With DFT-HSE06, we obtain for BaWO₄-II (temperature: 300) a lattice thermal cond. κ_latt ∥ c (T = 300 K, HSE06, Boltzmann eq.) of 1.15 W/(m K). In experiments on BaWO4 (I41/a), the thermal conductivity is 2.26 W/(m K) (along c, at 323 K, by the laser flash method, on a single crystal).

With r2SCAN+rVV10, we obtain for the monoclinic NaGeTaO₅(1 1 0) surface (#15) a valence band maximum below the vacuum level of 7.02 eV.

With HSE06, with r2SCAN's spin-orbit correction, we obtain for monoclinic CdSiO₃ (#15) (wavelength: 248, thickness: 2000, diameter: 80, bias: 5, gap: HSE06, bands: semilocal) a calculated band gap energy E_g of the photodiode material of 4.45 eV.

With DFT-r2SCAN, we obtain for trigonal BaMgO₂ (#152) a d_h of 0.0 pC/N, a max. piezoelectric shear coefficient d_shear of 16.4 pC/N and a max. thickness-shear k² of 8.9 %.

With DFT-r2SCAN, we obtain for MgGa4Al7Nb3O24 (Cm) a crystallographic density D_x of 4.54 g/cm³, a formation energy with respect to competing phases of 33 meV/atom and an energy of cohesion of 6.08 eV per atom.

Calculations on PHF4 (Pbcm) with r2SCAN+rVV10 yield a K_0 of 14 GPa.

With DFT-r2SCAN, we obtain for orthorhombic Zr₂O₃S (#29) a K_0 of 196 GPa.

With DFT-r2SCAN, we obtain for the tetragonal Ag₃Zn₃In(1 0 5) surface (#107) (remark: perhaps lowered by a distortion) a specific surface energy of 0.78 J m⁻².

Calculations on trigonal YZr₂N₃ (#164) with DFT-r2SCAN yield a shear modulus μ of 150 GPa and a modulus of elasticity of 370 GPa.

With a symmetry test for piezoelectricity, we obtain for trigonal Ba₃HfTi₂O₉ (#164) a largest ratio of the squared effective piezoelectric coefficient e31,f to the absolute permittivity of 0.0 GPa, a d_h of 0.0 pC/N, a max. piezoelectric shear coefficient d_shear of 0.0 pC/N and a max. thickness-shear k² of 0.0 %.

Calculations on hexagonal Sb₃O₃(BO₃) (#176) with DFT-HSE06 yield a high-frequency dielectric constant of 2.92, a frequency of the lowest-lying optic mode at the zone centre of 9 cm-1 and a max. Gamma-point phonon frequency (incl. LO/TO splitting) of 1364 cm-1.

Calculations on the orthorhombic ZrGeSi(1 3 0) surface (#63) with DFT-r2SCAN yield a specific surface energy of 1.43 J m⁻².

With r2SCAN+rVV10, we obtain for tetragonal Al₅Se₈ (#81) a formation energy per atom of -0.86 eV per atom.

With r2SCAN+rVV10, we obtain for hexagonal InSnBi (#194) a formation energy with respect to competing phases of 66 meV/atom and a DOS(E_F) of 0.45 per eV per atom.

With DFT-HSE06, we obtain for monoclinic SiTe₂O₈ (#4) a calculated energy gap of 3.30 eV.

Calculations on the monoclinic SrNb₂O₆(0 1 2) surface with DFT-r2SCAN yield a valence band maximum below the vacuum level of 6.07 eV.

With DFT-HSE06, we obtain for Li2CuVSe2S2 (Cmm2) a calculated energy gap of 2.18 eV.

With r2SCAN+rVV10, we obtain for ZnBe2Se3 (Cc) a K_0 of 76 GPa.

Calculations on Sr2Bi2O5 (P21/m) with DFT-r2SCAN yield a K_0 of 50 GPa.

With DFT-PBEsol, we obtain for CsCl-type LuCu a net magnetization of 0.00 Bohr magnetons per atom.

With r2SCAN+rVV10, we obtain for the orthorhombic Cs₂RbInBiAs(1 2 1) surface (#46) a specific surface energy of 0.30 J m⁻².

Calculations on trigonal LiHf₄Al₄C₇ (#164) with DFT-r2SCAN yield a calculated energy gap of 0.00 eV.

With r2SCAN+rVV10, we obtain for KAl2GeAs (P21/c) a calculated energy gap of 0.76 eV.

Calculations on cubic Ru₂SiO₄ (#227) with r2SCANh yield a high-frequency dielectric constant of 5.67, a frequency of the lowest-lying optic mode at the zone centre of 148 cm-1 and a max. Gamma-point phonon frequency (incl. LO/TO splitting) of 877 cm-1.

Calculations on orthorhombic CaMgCd₂Te₄ (#31) with DFT-HSE06 yield a formation energy per atom of -0.94 eV per atom.

Calculations on hexagonal RuWN₂ (#194) with r2SCAN+rVV10 yield a V/N of 10.0 Å³ per atom.

With the RPA on the rivals' mixture (on r2SCAN's orbitals), we obtain for tetragonal RbNiN₂ (#123) a ΔE_RPA relative to the competing phase mixture of 119 meV/atom.

With r2SCAN+rVV10, we obtain for orthorhombic WMoTe₂S₂ (#26) a crystallographic density D_x of 7.75 g/cm³ and a formation energy with respect to competing phases of 97 meV/atom.

With DFT-r2SCAN, we obtain for rhombohedral SnGeSe₂ (#160) a K_0 of 22 GPa.

With r2SCAN+rVV10, we obtain for cubic NaSn₂S₄ (#227) a net magnetization of 0.00 Bohr magnetons per atom.

Calculations on the (100) surface of ScAlTiO5 (Amm2) with DFT-r2SCAN yield a specific surface energy of 1.20 J m⁻².

Calculations on tetragonal MoO₂F (#123) with r2SCAN+U yield a crystallographic density D_x of 4.19 g/cm³, a formation energy with respect to competing phases of 70 meV/atom and a DOS(E_F) of 0.13 per eV per atom.